First-principles data

formula & space group & case & functional & ionization potential [eV] & experiment \\
\hline
Ba$_{2}$Se$_{3}$ & P-1 & (010) surface, thickness t = 19.6 Å & HSE06 & 3.89 & - \\
PbO$_{2}$ & Pnma & (001) surface, thickness t = 11.3 Å & AM05 & 7.35 & - \\
Sr$_{3}$Bi$_{2}$ & P-3m1 & (11-20) surface, thickness t = 14.1 Å & PBEsol & 3.22 & - \\
BiInS$_{3}$ & Pnma & (001) surface, thickness t = 19.5 Å & r2SCAN+SOC & 6.19 & - \\
Cs3H2F & I4/mmm & (110) surface, 6.1 Å film & WC & 2.78 & - \\
LaCoN$_{3}$ & P-1 & (100) surface, thickness t = 12.1 Å & r2SCAN & 2.84 & - \\
Ag4SiSe4 & Cm & (010) surface, 17.6 Å film & MS-PBEl & 5.39 & - \\
GdSeO$_{3}$Cl & Pnma & (010) surface, thickness t = 3.5 Å & HSE06 & 7.92 & - \\
Ba$_{4}$PI$_{5}$ & C2/m & (010) surface, thickness t = 9.7 Å & HSE12s & 4.34 & - \\
SnSiGe$_{2}$ & Pmc2$_{1}$ & (010) surface, 21.3 Å slab, dangling bonds saturated with H & PBEsol & 4.09 & - \\
In$_{3}$AlO$_{6}$ & P-6m2 & (11-20) surface, thickness t = 6.8 Å & PBEsol & 6.07 & - \\
Ca$_{2}$PbBr$_{6}$ & - & S$_{\mathrm{Br}}$ defect (next to 1 Ca and 2 Pb) in a sheet, 1 out of 18 & HSE06 & 7.19 & - \\
HgZn$_{2}$S$_{3}$ & P3m1 & (11-20) surface, thickness t = 7.8 Å & HISS & 6.88 & - \\
NaLiZnSe2 & C2/m & (010) surface, 8.1 Å film & r2SCAN+D3(BJ)-ATM & 5.01 & - \\
Hg$_{2}$SiTe$_{4}$ & I-42m & (101) surface, thickness t = 11.1 Å & HISS & 5.92 & - \\
Sb$_{2}$Se$_{3}$ & P2$_{1}$/m & (010) surface, thickness t = 8.0 Å & optB88-vdW & 5.26 & Sb2Se3 (orthorhombic, Pbnm setting, Pnma): ionisation energy 5.13 eV ((100) face, XPS valence band edge and secondary electron cut-off) \\